Simulation summary

formula & space group & case & method & remark & computed bandgap [eV] & lab value \\
\hline
tetragonal NaAlSe₂ & I4̄2d & -1.6% uniaxial strain parallel to [110] & HSE06 & - & 3.72 & - \\
cubic KBaAs & F4̄3m & - & PBEsol & - & 0.90 & - \\
monoclinic HfMnAu₆ & C2/m & - & HSEsol & - & 0.00 & - \\
monoclinic ordered La₄PtSeTe₀.₅S₁.₅ & C2/m & -1.5% equibiaxial strain in (100) & HISS & - & 0.00 & - \\
La2MoO6 & Ccce & - & HSE06 & - & 3.94 & La2MoO6 (I-42m): band gap 3.65 eV (powder, absorption edge from reflection spectrum) \\
BiSbS3 & C2/m & on the lattice of BiSbSe3 & evGW@r²SCAN & - & 1.70 & - \\
tetragonal Pb₃Sn₂Se₅ & I4/mmm & +1% (001) biaxial strain, out-of-plane dimension fixed & HSE06 & - & 0.23 & - \\
trigonal ZnCd₅O₆ & P31m & - & M05-2X & - & 4.14 & ZnCd5O6 (alloy, Fm-3m): optical gap 2.88 eV (film, optical absorption) \\
trigonal Hf₅TaVC₃ & P3m1 & at a pressure of 1.5 GPa & WC & - & 0.00 & - \\
tetragonal MnCoPd₂Cu₈ & I4mm & - & HSE06 & - & 0.00 & - \\
monoclinic ZrPt₂S₆ & C2/m & -1.5% uniaxial strain parallel to [010] & rev-vdW-DF2 & - & 0.78 & - \\
trigonal PtCo₂Pd & P3m1 & - & HSEsol & - & 0.00 & - \\
Hf5Bi4 & I4/m & -1.6% biaxial strain in the (001) plane & r²SCAN+rVV10 & - & 0.00 & - \\
rhombohedral CdAsP & R3m & - & HSE06 & - & 0.00 & - \\
Sc2Sb2Se3Te3 & Imm2 & - & r2SCAN & - & 0.00 & - \\
4H-SiC & - & initial structure: P63mc & DD-RSH-CAM & - & 3.33 & band gap 3.2 eV (4H, 298 K) \\
tetragonal Mn₂RuZnC & P4/mmm & in the Mn₂CoZnC lattice & PBEsol+DMFT & - & 0.00 & - \\
trigonal Mg₃Zn₃Se₅Te & P3m1 & - & HSE06 & - & 1.69 & - \\
monoclinic CI₂OS & P2₁/c & - & rMS-RPBEl & - & 1.95 & - \\
MgBe3Ge4P8 & C2 & -0.75% biaxial strain in the (001) plane & HSE06 & - & 1.71 & - \\
rhombohedral In₃Al₂N₂As₃ & R3m & +2.4% (0001) biaxial strain, out-of-plane dimension fixed & PBEsol & - & 0.00 & - \\
rhombohedral COSe & R3m & - & HSE06+D3(BJ) & - & 5.10 & - \\
trigonal TiP₂O₆F₂ & P3̄ & - & CAM-B3LYP & doubtful: the step to a band edge, which was taken from another method's bands, may not hold here & 7.88 & - \\
CdI2-type TiTe₂ & - & -1% uniaxial strain parallel to [112̄0] & r²SCAN+rVV10 & - & 0.00 & unstrained TiTe2 (P-3m1): band gap 0 eV (metallic, no gap) \\